Computed values

compound  symmetry  system  method  remark  result  expt.
Fe2AlSi  Pm-3m  V_Al^{×} center (8-fold site), 32-atom cell, from the pure elements  r²SCAN  -  formation energy E_f 2.21 eV  -
ScCoP  P31m  V_Co^{×} center, 27-atom cell, from the pure elements  SevenNet-l3i5 (machine-learned potential)  -  formation energy E_f 1.12 eV  -
LaYAgCu  F-43m  (110) surface, 12.7 Å film  HSE  -  electron work function 2.96 eV  -
Nb2Au  Fmmm  -  GGA-PBEsol  -  mean density of states in a window of roughly ±0.4 eV centred on E_F 0.646 states/eV per atom; arithmetic mean of the Voigt and Reuss shear moduli 59.81 GPa; VRH Young's modulus 162.6 GPa; VRH Poisson's ratio 0.359; longitudinal wave speed c_L in a polycrystal 4.697 km s⁻¹; transverse wave speed c_T in a polycrystalline solid 2.200 km s⁻¹  -
K2CdSiTe4  I-42m  (100) surface, 12.7 Å film  HSE  -  theoretical direct band gap 2.228 eV  -
HfTaSi  Ima2  -  N12  -  mean density of states in a window of roughly ±0.4 eV centred on E_F 0.507 states/eV per atom  -
La2Sc  R32  (10-10) surface, 3.6 Å film  HSE12s+SOC  -  mean density of states in a window of roughly ±0.2 eV centred on E_F 1.871 states/eV per atom  -
V4MoWNi2  Cmmm  -  HSE12  doubtful: the cells may be in different spin or electronic states, so their differences needn't come from the stated change  mean density of states in a window of roughly ±0.4 eV centred on E_F 0.718 states/eV per atom; energy of mixing ΔE_mix (reference states: V2MoNi and V2WNi, both in space group P4/mmm) 5.971 meV atom⁻¹  -
Ag2Al  P4/nmm  (110) surface, 8.1 Å film  GGA-PBEsol  -  γ_surf 1.11 J m⁻²  -
Ru2PtCuAl2  P4/mmm  Ag substituting for Pt, 1 in 4  r²SCAN  -  mean density of states in a window of roughly ±0.4 eV centred on E_F 0.778 states/eV per atom  -
VW2Si6  I4/mmm  Mn substituting for V, 1 in 4  GGA-PBEsol  -  mean density of states in a window of roughly ±0.4 eV centred on E_F 0.244 states/eV per atom  -
Zr2Ta3Si4  P2_1/c  (010) surface, 3.4 Å film  vdW-DF3-opt1  -  theoretical band gap 0.00 eV  -
RbGaBiH  P3m1  -  HSE  -  theoretical largest spacing between adjacent energy levels near the Fermi level 0.402 eV; theoretical E_LUMO − E_HOMO 0.402 eV  -
CaIn2Ge2  P-3m1  (11-20) surface, 8.9 Å film  GGA-PBEsol  -  theoretical band gap 0.00 eV  -
InAlTe3  R3m  Co_Al center, 1 in 7  HSE12  doubtful: the result may have an error that comes from the set-up or the analysis  mean density of states in a window of roughly ±0.4 eV centred on E_F 0.011 states/eV per atom  -
TiCrN  P4/nmm  V_Cr^{×} center, 24-atom cell, from the pure elements  r²SCAN  doubtful  formation energy E_f 1.26 eV  -
AgMnBr3  C2/m  -  MACE-MPA-0 (machine-learned potential)  -  min. optical phonon freq. at Γ (imag. as negative) 37.60 cm⁻¹  -
Pd3V2S8  P-3m1  -  mBEEF  doubtful: it includes the strain energy of another functional's geometry  E_form -0.65 eV/atom  -
Mg2LaPd  Cmcm  (100) surface, 10.7 Å film  r²SCAN  -  electron work function 3.21 eV  -
CoPdZn2  P4/mmm  -  PET-OMat-S (machine-learned potential)  -  bulk modulus K 146 GPa  -
LaCu3Ga4  P4/mmm  V_Ga^{×} center, 32-atom cell  r²SCAN  -  mean outward displacement of first-shell atoms from the defect site -0.016 angstrom; maximum atomic displacement in the host lattice 0.075 angstrom  -
tetradymite-type Sb2SeTe2  R-3m  As substituting for Sb, 3.85% As  HSE06+D3  doubtful: the k-mesh, or the interpolation on it, may be too coarse  theoretical largest spacing between adjacent energy levels near the Fermi level 0.341 eV; theoretical E_LUMO − E_HOMO 0.341 eV  undoped Sb2SeTe2 (R-3m): band gap = 0.34 eV (296 K, optical transmission)
RbK2H2F  I4/mmm  (110) surface, 8.4 Å film  DFT-LDA  -  IP 3.57 eV  -
LaSb2  P4/nmm  (100) surface, 13.6 Å film  N12  -  electron work function 2.47 eV  -
CsRbK4O2Cl2  P4/m  -  r²SCAN  -  average electron effective mass 0.42 m_e  -
Mg4Pd6BiSb  C2/m  -  MACE-MPA-0 (machine-learned potential)  -  cell volume per atom 17.3 Å3/atom  -
Ag5InSn  C2/c  -  HSE  -  mean density of states in a window of roughly ±0.4 eV centred on E_F 0.227 states/eV per atom  -
Nb2Co12P7  P-6  V_P^{×} center (next to 7 Co and 2 Nb), 42-atom cell  GGA-PBEsol  -  mean outward displacement of first-shell atoms from the defect site -0.058 angstrom; maximum atomic displacement in the host lattice 0.118 angstrom  -
Ta3Mn  Pm-3n  Mn_Ta^{×} center, 32-atom cell  AM05  -  mean density of states in a window of roughly ±0.4 eV centred on E_F 1.042 states/eV per atom  -
Pd12CuSn3  P4/mmm  Bi_Sn center (site 1 of 2), 1 in 6  vdW-DF3-opt2  -  mean density of states in a window of roughly ±0.4 eV centred on E_F 0.694 states/eV per atom  -
CrMnPd6  P4/mmm  Fe_Cr center, 1 in 4  r²SCAN  -  mean density of states in a window of roughly ±0.4 eV centred on E_F 0.993 states/eV per atom; spin polarisation in the vicinity of the Fermi level 10.42 %; net magnetic moment of the simulation cell (spin only) 34.9 Bohr magnetons; max. atomic spin moment m_s 4.296 Bohr magnetons  -
Ti2CoGa3  P6_3/mmc  -  HISS  -  theoretical band gap 0.00 eV  -